Calculations on SrTiO<sub>3</sub> (STO) [P4mm, No. 99] with GW (G0W0 from LDA) yield a theoretical minimum direct energy gap of 3.875 eV. Experiment gives SrTiO3 (Pm-3m) a smallest direct gap of 3.85 eV (spectroscopic ellipsometry at room temperature).

With MACE-MPA-0 (machine-learned potential), we obtain for ordered Ge<sub>0.75</sub>Si<sub>0.25</sub> [C2/m, No. 12] (uniaxial strain ∥ [001]: +2%) (remark: without LO-TO splitting) a highest Γ-point phonon frequency of 401 cm-1.

Calculations on BaAlSiH [P3m1, No. 156] ((0001) biaxial strain, ε = -1.6%) with PBEsol yield a strain energy of 4.937 meV per atom and a ⟨σ<sub>∥</sub>⟩ (tension positive) of -2.492 GPa.

With PBE, we obtain for Zn<sub>2</sub>CdO<sub>3</sub> [Cmc2<sub>1</sub>, No. 36] (remark: without LO-TO splitting) a highest Γ-point phonon frequency of 497 cm-1.

With LDA (VWN), we obtain for CsCl-type nickel monoaluminide an electronic DOS in a window of about ±0.2 eV centered on the Fermi energy of 0.407 states/eV per atom and an avg. Fermi velocity v<sub>F</sub> of 7.482 10⁵ m/s.

Calculations on TiSiO<sub>4</sub> (titanium orthosilicate) [Cmmm, No. 65] ((010) biaxial strain, ε = -0.75%) with PBE (remark: without LO-TO splitting) yield a highest Γ-point phonon frequency of 845 cm-1.

Calculations on ZrSF<sub>2</sub> [P4/mmm, No. 123] with r2SCAN yield a D<sub>calc</sub> of 3.150 g/cm3, a cell length a of 4.173 Å and a unit-cell parameter c of 4.883 Å.

With PBEsol, we obtain for GeSi<sub>2</sub>N<sub>4</sub> [Pm, No. 6] (uniaxial strain ∥ [001]: -1.6%) a longest Ge–X distance (X = first-shell neighbor) of 1.830 Å and a mean lateral strain ε<sub>lat</sub> of 0.481 %.

With PBEsol, we obtain for CoNi<sub>3</sub> [Cmmm, No. 65] ((001) biaxial strain, ε = -2%) a longest Co–X distance (X = first-shell neighbor) of 2.477 Å and an out-of-plane strain ε<sub>⊥</sub> for the (001) orientation of 1.552 %.

Calculations on SrAl<sub>2</sub>ZrO<sub>6</sub> [P4/mmm, No. 123] (6 GPa) with rigid-ion Morse (force field) yield a V/N of 9.9 A^3/atom.

With PBEsol0, we obtain for NaLiTa2O6 [R32] a theoretical bandgap of 5.13 eV.

With PBE, we obtain for a two-dimensional crystal of ordered BiBr<sub>1.5</sub>I<sub>1.5</sub> (uniaxial strain of +1.2% in the sheet plane, transverse to the shortest primitive vector) (remark: doubtful) an ionization potential of 6.77 eV.